First-principles data

* La₂Ni₄Sb₂CN (C2/m), -0.75% uniaxial strain along [010]: HSE average volume per atom 16.4 Å^3/atom
* Ti₄Pd₄Cu₄Ga₂AlIn (I4̄2m): PET-OMAD-S (machine-learned potential) (remark: without LO-TO splitting) ω_max(Γ) 313 cm-1
* BaGeTeO₆ (P6̄c2): SevenNet-l3i5 (machine-learned potential) average volume per atom 15.2 Å^3/atom
* CsBiS₂ (R3m): GGA-PBEsol density ρ 5.686 g/cm^3, average nearest-neighbor distance 2.983 angstrom, cell parameter a 4.131 angstrom, c-axis length 24.07 angstrom, S-site bond length averaged over the 3 nearest neighbours 2.844 angstrom
* Mn₅Fe₂Co₃ (P4/mmm), +1% biaxial strain in the (100) plane: GGA-PBEsol magnetization M 1.79 μ_B/atom
* Zr₅AlC₂ (P6̄m2): GGA-PBEsol electronic DOS in a window of about ±0.2 eV centered on the Fermi energy 0.432 states/eV per atom
* Zn5In2Se8 (I-4m2): HSE density ρ 5.221 g/cm^3, average nearest-neighbor distance 2.466 angstrom, cell parameter a 8.104 angstrom, c-axis length 11.51 angstrom, mean first-shell distance at the Se site 2.519 angstrom
* Ta₆FeP₂ (P6̄2m): r²SCAN electronic DOS in a window of about ±0.2 eV centered on the Fermi energy 0.658 states/eV per atom, shear modulus (VRH average) 103.5 GPa, Hill Young's modulus EH 270.6 GPa, C11 380.9 GPa, C12 168.5 GPa, C13 167.4 GPa
* Ta3Co5 (Cmmm), at 4 GPa: GGA-PBEsol electronic DOS in a window of about ±0.2 eV centered on the Fermi energy 0.909 states/eV per atom
* Te (Pm-3m), at 3 GPa: PBEsol+D3(BJ) average volume per atom 28.8 Å^3/atom; vs measured: Te (P3121) at ambient pressure: volume = 33.99 Å³/atom (diffraction)
* Cd₂Al₂Te₅ (P3̄m1): MACE-MPA-0+D3(BJ) (machine-learned potential) shear modulus (VRH average) 9.16 GPa, Hill Young's modulus EH 24.98 GPa, C11 52.69 GPa, C12 31.01 GPa, C13 16.03 GPa, C33 48.02 GPa
* Ti3NbMn4 (Pmmm): r²SCAN (remark: doubtful: it includes the strain energy of another functional's geometry) enthalpy of formation -0.04 eV per atom
* C10H6O6 (C2/c), at 6 GPa: rVV10 lowest zone-centre optic mode frequency (negative when imaginary) 78.83 cm-1
* W₂MoSiC₄ (P3m1), P3m1 order with 40% unlike pairs: RPA@r2SCAN relative energy taking the P3m1 atomic ordering with 20% unlike-species pairs as zero -0.489 meV/atom
* Zr₂TaTe₆ (C2/m): mBEEF (remark: doubtful: it includes the strain energy of another functional's geometry) enthalpy of formation -0.71 eV per atom
* RbAsCl₄ (C2): rev-vdW-DF2 theoretical band gap 2.99 eV
* NbIr₂ (C2/m): BEEF-vdW electronic DOS in a window of about ±0.2 eV centered on the Fermi energy 0.941 states/eV per atom
* Nb₂AlC MAX phase: r²SCAN enthalpy of formation -0.63 eV per atom
* OsHBr₂Cl₄ (C2/m), -3% biaxial strain in the (100) plane: HSE06+D3 cell parameter a 6.733 angstrom, cell parameter along the b axis 10.70 angstrom, c-axis length 6.223 angstrom, density ρ 3.969 g/cm^3, average nearest-neighbor distance 2.052 angstrom, d_min(Cl–first shell) 2.270 angstrom
* SrO3 (P-421m): B1WC average volume per atom 12.1 Å^3/atom
* SmSb2O4Cl (P4/mmm): GGA-PBEsol enthalpy of formation -1.95 eV per atom
* C₃H₃BrN₂S₃ (P2₁/m), -1.5% biaxial strain in the (001) plane: r2SCAN+rVV10 average volume per atom 15.7 Å^3/atom
* Ta₃CoPd₂Ge₃ (Amm2): r²SCAN average volume per atom 15.1 Å^3/atom
* NbPd (P2/m): GGA-PBEsol electronic DOS in a window of about ±0.2 eV centered on the Fermi energy 0.708 states/eV per atom
* Er₂CuO₄ (I4/mmm): SevenNet-l3i5 (machine-learned potential) shear modulus (VRH average) 58.41 GPa, Hill Young's modulus EH 156.0 GPa, C11 320.0 GPa, C12 194.8 GPa, C13 49.33 GPa, C33 248.8 GPa
* TlNbF₈ (Amm2), on the lattice of ScNbF8: GGA-PBEsol lowest zone-centre optic mode frequency (negative when imaginary) 44.54 cm-1, average high-frequency dielectric constant 3.248, long-wavelength refractive index n∞ averaged over polarisation directions 1.802
* ordered ZrS₀.₅Se₁.₅ (Cm): r2SCAN+rVV10 electronic DOS in a window of about ±0.2 eV centered on the Fermi energy 0.384 states/eV per atom
* Ta3B2 (P4/mbm): OFR2 electronic DOS in a window of about ±0.2 eV centered on the Fermi energy 0.260 states/eV per atom
* aluminum tantalate (AlTaO₄) (Cmcm): QSGW theoretical band gap 7.02 eV
* MoMnFeGa (P4̄3m): MACE-MPA-0 (machine-learned potential) lowest zone-centre optic mode frequency (negative when imaginary) 110.3 cm-1
* Nb₄HgAlC₂ (P6̄m2): MN15-L electronic DOS in a window of about ±0.2 eV centered on the Fermi energy 0.365 states/eV per atom
* TaNbV₂O₆ (R3), no spin: BLYP electronic DOS in a window of about ±0.2 eV centered on the Fermi energy 0.910 states/eV per atom